PBE0 gives Cs2CuNbSe4 in Fddd (geometry from r2SCAN plus rVV10 nonlocal correlation) a computed band gap of 3.2 eV. PBE predicts that calcite-type FeCO3 has a computed band gap of 0.3 eV. PBEsol, at 300 K with vibrations, on the crystal relaxed again in that gives rock-salt KBr in Fm-3m a volume of 36 Å³ per atom. When it is measured, the volume is 35.69 Å³/atom (diffraction). revPBE+D3 gives ordered chalcopyrite ZnSnP2 an isotropic shear modulus of 39.8 GPa, an isotropic Young's modulus of 101 GPa, an isotropic Poisson's ratio of 0.274, an elastic constant C11 of 108 GPa, an elastic constant C12 of 57.8 GPa and an elastic constant C13 of 57.5 GPa. rVV10 predicts that ThOTe in P4/nmm has a formation energy of -2.7 eV per atom. r2SCAN+rVV10 gives AlSb in F-43m an electronic permittivity of 10.1. Experimentally, it has an electronic permittivity of 10.24 (300 K). PBE+D3 predicts that villiaumite (NaF) has an electronic permittivity of 1.87. Experiment gives it an electronic permittivity of 1.74. optB88-vdW gives bismuthinite (Bi2S3) in Pnma a computed least direct gap of 1.33 eV. As measured, Bi2S3 (Pnma) has a smallest direct gap of 1.7 eV (electrodeposited film). r2SCAN gives hübnerite (MnWO4) a bulk modulus of 139 GPa. When it is measured, the bulk modulus is 131 GPa (single crystal, high-pressure single-crystal diffraction of Macavei and Schulz). PBE0 predicts that CuSCN in Pbca has a computed least direct gap of 4.41 eV. In experiments on CuSCN (rhombohedral beta-CuSCN, R3m), the smallest direct gap is 3.84 eV (film, UV-vis absorption). PBE0 predicts that Cs2MgSn3Se8 in P2_12_12_1 has a lattice constant a of 8.002 Å, a lattice constant b of 13.734 Å and a lattice constant c of 18.750 Å. Measurements on it find a = 7.905, b = 12.766, c = 18.474 Å (293 K, diffraction, on the paper's own axes). r2SCAN+rVV10 gives LuNi in Pnma a volume of 18 Å³ per atom.